First-principles data

When InTe (Fm-3m) is measured, the volume is 29.22 Å³/atom (diffraction). At the LDA level, indium monotelluride (InTe) in Fm-3m shows a cell volume per atom of 28.4 Å3/atom.
Experiment gives SiC (6H, P63mc) an electron affinity of 3.9 eV. At the rev-vdW-DF2 level, a sheet of SiC in P-6m2 (3 layers) shows an electron affinity of 3.09 eV.
According to PBE, the (100) face of Zr4CoAu in I422 (13.3 Å film) has a work function φ of 3.19 eV.
At the PBE level, ordered CdSe0.75S0.25 in Pm-3m shows a density ρ of 6.493 g/cm³, a ⟨dNN⟩ of 2.843 Å, a lattice parameter a of 5.686 Å, a mean S–neighbor distance (6 nearest neighbors) of 2.843 Å and a mean Se–neighbor distance (6 nearest neighbors) of 2.843 Å.
According to r2SCAN, Ge substituting for In (site 4 of 5) in In5GaAl2N8 in Cm (10% Ge) has a lattice parameter a of 22.68 Å, a unit cell dimension b of 3.358 Å, a c-axis length of 5.847 Å, a mean distance between the dopant and its 4 nearest neighbours of 1.937 Å and a change in cell volume per atom of -1.272 %.
According to rVV10, the (001) face of YInN2 in I4_1/amd (4.7 Å film) has a work function φ of 4.01 eV.
At the HSE06@PBE level, a neutral selenium-on-magnesium antisite defect in kieserite-type MgH2SeO5 (36-atom cell) shows a calculated HOMO-LUMO energy gap ΔEHL of 3.021 eV.
At the LDA level, TiSi3O8 in Cmmm shows a calculated largest energy gap near the Fermi level of 1.519 eV and a calculated HOMO-LUMO energy gap ΔEHL of 1.519 eV.
At the r2SCAN level, NiSe2 in Pa-3 shows a density of electronic states g(E) within roughly 0.4 eV on either side of the Fermi level of 0.588 states/eV per atom.
In experiments on Cu (Fm-3m), the mean surface energy is 1.7 J/m² (approximate, solid-vapour). At the rVV10 level, the (001) face of face-centered cubic copper (5.4 Å film) (remark: doubtful: it includes the strain energy of another functional's geometry) shows a surface formation energy of 1.64 J/m^2.
According to rev-vdW-DF2, a two-dimensional (2D) nanosheet of ordered W0.5Mo0.5O3 in Amm2 (2 layers) has a ⟨dNN⟩ of 1.811 Å, a separation of the outermost nuclei along the surface normal of 13.63 Å and an average interlayer distance d of 7.247 Å.
At the PBEsol level, a neutral niobium-on-molybdenum antisite defect in NbMoN2 in Pmm2 (32-atom cell, from the pure elements) (remark: doubtful: it includes the strain energy of another functional's geometry) shows a formation energy of -1.61 eV.
When ZrO2 (tetragonal, P42/nmc) is measured, the mean surface energy is 0.9 J/m² (nanostructure, surface enthalpy, nanocrystalline samples, area from XRD crystallite size, oxide melt solution calorimetry). At the r2SCAN level, the (100) face of tetragonal zirconia (14.3 Å film) (remark: doubtful: it includes the strain energy of another functional's geometry) shows a surface formation energy of 1.35 J/m^2.
Experiment gives ZnS (cubic, F-43m) an electron affinity of 3.9 eV (298 K). At the PBE level, the (10-10) face of wurtzite zinc sulfide in P6_3mc (6.6 Å film) shows an electron affinity of 3.52 eV.
At the LDA level, the (001) surface of CaC2 in Cmcm (9.5 Å film) shows a density of electronic states g(E) within roughly 0.2 eV on either side of the Fermi level of 0.106 states/eV per atom.
According to PBEsol, the (010) face of scandium(III) sulfide (Sc2S3) in C2/m (16.4 Å film) has a surface formation energy of 0.59 J/m^2.
At the r2SCAN+SOC level, a two-dimensional (2D) nanosheet of TaTi2Se6 in C2/m (2 layers) shows a density of electronic states g(E) within roughly 0.2 eV on either side of the Fermi level of 0.424 states/eV per atom.
At the PBEsol level, the (100) face of Ni2Cu3 in C2/m (10.8 Å film) shows a work function φ of 4.94 eV.
At the PBE0 level, CaPbTi2O6 in Pmm2 shows a calculated Eg of 4.73 eV.
At the r2SCAN+D3(BJ) level, the (0001) face of YbMg2Sb2 in P-3m1 (22.2 Å film) (remark: doubtful: it includes the strain energy of another functional's geometry) shows a surface formation energy of 0.74 J/m^2.
At the HSE06@PBE level, the (11-20) surface of InGaP2 in P3m1 (6.1 Å film) shows an electron affinity of 4.19 eV.
At the r2SCAN level, a neutral carbon vacancy defect (next to 4 Hf and 2 Ta) in Hf4TaC5 in I4/m (30-atom cell) shows a mean outward displacement of first-shell atoms from the defect site of 0.101 Å and a maximum change in position of a host atom of 0.178 Å.
When KIO3 (P1) is measured, the optical gap is 4.02 eV (single crystal, 298 K, optical absorption edge). According to PBE+D3(BJ), triclinic potassium iodate in P1 has a calculated largest energy gap near the Fermi level of 2.692 eV and a calculated HOMO-LUMO energy gap ΔEHL of 2.692 eV.
According to PET-MAD-S 1.6 (machine-learned potential), palladium-site platinum in sudburyite (palladium antimonide) in P6_3/mmc (1 in 16) has a substitution energy E_sub of 0.02 eV.